{"formula": "Al3Cu2Ag2", "sg": "I4mm", "case": "biaxial ε∥ = -0.5%, (001) plane", "xc": "SevenNet-l3i5 (machine-learned potential)", "remark": "doubtful: it relaxed to a cell whose proportions differ from the given one's by over 8%", "ΔE vs. the undeformed cell [meV/atom]": 0.094, "mean in-plane stress σ∥ (positive = tensile) [GPa]": -0.169}
{"formula": "GaB3N2P2", "sg": "R3m", "xc": "rev-vdW-DF2", "unit-cell parameter a [Å]": 3.078, "unit-cell edge length c [Å]": 30.23, "density ρ [g/cm^3]": 3.859, "average nearest-neighbor distance [Å]": 1.724}
{"formula": "GaAlInYO6", "sg": "R3", "case": "biaxial ε∥ = -0.5%, (0001) plane", "xc": "HSE06@PBE", "calculated VBM–CBM gap [eV]": 4.52}
{"formula": "MgPbS2", "sg": "P-6m2", "case": "cell parameters taken from PbCdS2", "xc": "r²SCAN+rVV10", "DOS within ~0.2 eV of EF [states/eV per atom]": 0.210}
{"formula": "MoTaV2O8", "sg": "Cmmm", "xc": "MS2", "remark": "doubtful: it includes the strain energy of another functional's geometry", "enthalpy of formation [eV per atom]": -2.55}
{"formula": "CsCu3S2", "sg": "P-3m1", "case": "-4.5% uniaxial strain along [1-100]", "xc": "GGA-PBE", "lowest zone-center optical phonon frequency (negative if imaginary) [cm^-1]": 49.96, "average electronic part of the relative permittivity": 4.832, "isotropically averaged refractive index n(λ → ∞)": 2.198}
{"formula": "CdHgSSe", "sg": "P3m1", "xc": "LDA", "volume per atom [Å3/atom]": 25.9}
{"formula": "3R-tantalum disulfide", "xc": "optB88-vdW", "ρλ perpendicular to the c-axis [10⁻¹⁶ Ω m²]": 10.97, "ρ0λ along c [10⁻¹⁶ Ω m²]": 365.1}
{"formula": "rutile tin dioxide", "sg": "P42/mnm", "expt.": "bulk modulus 203 GPa (polycrystal, ultrasonic)", "xc": "PBE+D3(BJ)", "compression modulus [GPa]": 181}
{"formula": "CsCl-type AgCd", "xc": "GGA-PBE", "remark": "without LO-TO splitting", "maximum zone-center phonon frequency (no LO-TO splitting) [cm^-1]": 121}
{"formula": "CdTe (cadmium telluride)", "expt.": "volume 34.01 Å³/atom (diffraction)", "xc": "GGA-PBEsol", "volume per atom [Å3/atom]": 33.9}
{"formula": "Sn3GeO8", "sg": "Immm", "case": "-1.5% [010] uniaxial strain", "xc": "PET-MAD-S 1.6 (machine-learned potential)", "ΔE vs. the undeformed cell [meV/atom]": 2.797, "tension-positive uniaxial stress [GPa]": -5.369}
{"formula": "GeSc2Te4", "sg": "I-4m2", "xc": "GGA-PBE", "remark": "doubtful: the gap is so narrow that the bands may be crossed or inverted", "calculated min. direct gap [eV]": 0.061}
{"formula": "NbTiBa2O6", "sg": "P4/mmm", "xc": "SCAN", "enthalpy of formation [eV per atom]": -3.37}
{"formula": "AlTiBi2O6", "sg": "I4/m", "case": "at a pressure of 6 GPa", "xc": "GGA-PBEsol", "volume per atom [Å3/atom]": 11.3}
{"formula": "NaNbS2", "sg": "P63/mmc", "xc": "GGA-PBE", "electron effective mass [m_0]": 0.59}
{"formula": "Pt5Co2Mn3", "sg": "P2/m", "case": "applied [001]–[010] shear of +3.38%", "xc": "GGA-PBE", "calculated VBM–CBM gap [eV]": 0.00}
{"formula": "NiPtIr2Si4", "sg": "Pm", "case": "biaxial ε∥ = -2.4%, (100) plane", "xc": "GGA-PBE", "remark": "doubtful", "ΔE vs. the undeformed cell [meV/atom]": 17.44}
{"formula": "In3P2As", "sg": "Imm2", "xc": "HSE06@PBE", "calculated VBM–CBM gap [eV]": 1.09}
{"formula": "NbLa2CaO6", "sg": "P21/c", "xc": "GGA-PBE", "calculated VBM–CBM gap [eV]": 0.00}
{"formula": "Mn2AsBr", "sg": "P3m1", "xc": "LDA", "remark": "doubtful: it relaxed to a cell whose proportions differ from the given one's by over 8%", "volume per atom [Å3/atom]": 17.6}
{"formula": "VW2N3", "sg": "C2/m", "xc": "GGA-PBEsol", "enthalpy of formation [eV per atom]": -0.41}
{"formula": "cubic perovskite CaNbO3", "sg": "Pm-3m", "xc": "GGA-PBEsol", "DOS within ~0.2 eV of EF [states/eV per atom]": 0.233}
{"formula": "Sc4InN5", "sg": "R-3m", "case": "+2% biaxial strain in the (0001) plane, other dimensions held", "xc": "WC", "direction-averaged hole mass mh (harmonic mean) [m_0]": 0.582}